Computed values

Task: estimate the r2SCAN with spin–orbit coupling result for Br2O4Rb5Sb [Amm2].
Answer: valence spin splitting 0.00 meV and conduction spin splitting 0.00 meV

Q: What does r²SCAN give for F6O10Pr4Se3 [C2/c]?
A: The volume is 14.4 Å³/atom.
Experiment gives it a volume of 14.25 Å³/atom (diffraction).